Computed values

BaCaSn (space group Pnma) by r2SCAN+rVV10 -> cell volume per atom 37.6 Å3/atom
MgSb2Se4 (space group R-3m) by HSE06, with r2SCAN's spin-orbit correction -> calculated photodiode Eg 0.66 eV
BiLi7O6 (space group R3) by r2SCANh (remark: without LO-TO splitting) -> highest phonon wavenumber at q = 0 (without LO–TO splitting) 668 1/cm
CuGeLu (space group P-6m2) by r2SCAN meta-GGA -> bulk elastic modulus 98 GPa
gamma-indium monoselenide(0001) slab by r2SCAN+rVV10 -> γ_surf 0.13 J/m²
Al2BaIn2(100) slab (space group I4/mmm) by r2SCAN meta-GGA -> work function φ 3.62 eV
PbTi2O6 (space group Pbcn) by HSE06 hybrid DFT -> ε∞ 5.75, min ω_opt(Γ) 65 1/cm, maximum phonon frequency ω_max at Γ (with NAC) 843 1/cm
Ba2CuAg (space group R3m) by r2SCAN+rVV10 -> cell volume per atom 37.9 Å3/atom
FeMo2O8Tl (space group P-3) by r2SCAN+U, with HSE06's ε∞ -> ε(0) 12.3
aluminium niobate (AlNbO4) (space group P2/c), (11-1) slab by r2SCAN meta-GGA -> γ_surf 1.05 J/m²
Sc3RhSi3 (space group Pnma) by DFT (PBEsol) -> cell volume per atom 16.7 Å3/atom
BaNi4O8 (space group R-3m) by HSE06, on the structure from r2SCAN+U, of the electrons alone, at long wavelengths -> birefringence 0.963, optical refractive index 2.389
Mo3Al8 (space group C2/m), (113) surface by r2SCAN meta-GGA -> γ_surf 1.79 J/m²
GdCrO3 (space group Pnma) by HSE06 hybrid DFT -> calculated lowest direct bandgap 4.48 eV, calculated band gap with SOC 4.39 eV; vs expt.: band gap = 3.21 eV (powder, UV-Vis diffuse reflectance), optical gap = 3.21 eV (from a Tauc plot for a direct gap, at an unstated temperature, by diffuse reflectance, on a powder)
calcite-type ferric borate by r2SCAN+U, quasi-harmonic to first order -> average linear thermal expansion coefficient at room temperature (r2SCAN+U) 6.3 ppm/°C, mean linear thermal expansion coefficient from 300 to 1000 K calculated with r2SCAN+U 7.8 ppm/°C, average Grüneisen parameter at room temperature (r2SCAN+U) 1.21, isochoric thermal pressure coefficient γV at room temperature from r2SCAN with a Hubbard U correction 3.46 MPa/K, r2SCAN+U a-axis linear CTE at room temperature 3.2 ppm/°C, b-axis thermal expansion coefficient at room temperature (r2SCAN+U) 3.2 ppm/°C; vs expt.: linear thermal expansion coefficient = 8 10⁻⁶/K (powder, 295 to 903 K, high-temperature X-ray diffraction)
CaMg2P2 (space group P-3m1) by r2SCAN+rVV10 -> magnetic moment 0.00 Bohr magnetons per atom